Calculated properties

La3Sn (Cmcm) | r2SCAN | density 6.86 g cm⁻³ | energy relative to competing phases 6 meV/atom | cohesive energy Ec 4.30 eV per atom | electronic density of states at the Fermi level N(EF) 0.78 per eV per atom
Sn2TlV9 (P-3c1) | r2SCAN | magnetic moment 0.00 μB/atom
Cu6O8Th (Fm-3m) | r2SCAN | magnetic moment 0.00 μB/atom
O5RhSr3 (Pcca) | r2SCAN (remark: the magnetic order is undecided) | magnetic moment 0.11 μB/atom
BaSbAs2 (C2/m) | r2SCAN+rVV10 | V/N 29.7 A^3/atom
Ag5HgTi (Pmma) | r2SCAN | V/N 17.8 A^3/atom
Cd2Sb2O7 (P3121) | r2SCAN | formation enthalpy -1.52 eV per atom
In5Pd7 (C2/m) | r2SCAN | formation enthalpy -0.56 eV per atom
Fe2GaGe2SiY2 (P1) | r2SCAN | modulus of rigidity 59 GPa | Young's modulus of elasticity 148 GPa
Be2C (beryllium carbide) (P63/mmc) | r2SCANh | formation enthalpy -0.02 eV per atom; vs expt.: Be2C (Fm-3m): formation enthalpy = -117.2 kJ/mol (298 K)
CaTiN2 (Pmmn) | HSE06 | calculated energy gap 1.84 eV
NaHgAs (Fddd) | r2SCAN+rVV10 | density 5.98 g cm⁻³ | energy relative to competing phases 20 meV/atom | cohesive energy Ec 1.96 eV per atom
Ag2HfGeO5 (Pna21) | r2SCAN | calculated direct gap Eg^dir 1.61 eV
H6SrTh2 (Immm) | r2SCAN | V/N 14.2 A^3/atom
Li2MgHfO4 (I-4m2) | HSE06 | calculated direct gap Eg^dir 5.45 eV | calculated band gap with SOC 5.25 eV
N2O7W (P1) | r2SCAN+rVV10 | calculated energy gap 0.71 eV
SbO(PO4) (C2/c), (110) surface | r2SCAN+rVV10 | surface energy σ 1.18 J m⁻²
LaNbO6Pt (Pna21) | r2SCAN | formation enthalpy -2.44 eV per atom
Ni2TaSi (I4/mmm) | r2SCAN | magnetic moment 0.00 μB/atom
FeO6Si2Sr (Ama2) | r2SCAN+U | maximum on-site magnetic moment 3.42 Bohr magnetons | magnetic polarization J 0.00 T | energy change from FM to the most stable non-FM ordering -3 meV per magnetic atom
InNbTiV (P4/mmm), double counting: fixed, bands: r2scan, kelvin: 600 | r2SCAN+DMFT at 600 K with a fixed double counting, paramagnetic | DMFT spectral gap in the paramagnetic state 0.0 eV | m*/m_band (DMFT) 1.30 | Sommerfeld coefficient γ per formula unit from DMFT 11.1 mJ/(mol K²) | DMFT long-time local moment along one axis in the paramagnetic state, maximum over sites 0.43 Bohr magnetons | largest DMFT instantaneous local moment m_inst along the spin quantisation axis 2.00 Bohr magnetons
GaO6SbTi (Pbcn) | r2SCAN+rVV10 | calculated direct gap Eg^dir 2.88 eV
GeO4Pd (I41md), (110) face | r2SCAN | surface energy σ 1.46 J m⁻²
Ag4Cu3F10 (Immm) | r2SCAN+U | magnetic moment 0.00 μB/atom
ScF3 (scandium fluoride) (P6322) | r2SCAN | bulk elastic modulus 43 GPa; vs expt.: ScF3 (Pm-3m): bulk modulus = 61 GPa (290 K, neutron powder diffraction)
Al3Mg3N5 (P21/c), start: r²SCAN | derived from DFT (r2SCAN) | band gap of the r2SCAN starting point for G0W0 2.74 eV
CdGa2O2 (P21/c) | r2SCAN | density 5.89 g cm⁻³ | energy relative to competing phases 22 meV/atom | cohesive energy Ec 3.88 eV per atom | electronic density of states at the Fermi level N(EF) 0.07 per eV per atom
FLiMnMoO4 (P-1) | r2SCAN | modulus of rigidity 23 GPa | Young's modulus of elasticity 58 GPa
InGa3N4 (Pmn21) | r2SCAN | bulk elastic modulus 180 GPa
Y2O3 (yttrium oxide) (Pnma), no spin | r2SCAN+U | formation enthalpy -3.85 eV per atom; vs expt.: Y2O3 (C): formation enthalpy = -1905.3 kJ/mol (298 K)
C4TiV3 (R-3m) | r2SCAN | magnetic moment 0.00 μB/atom
Ge2N4V (P63/mmc) | r2SCAN (remark: the magnetic order is undecided) | magnetic moment 0.14 μB/atom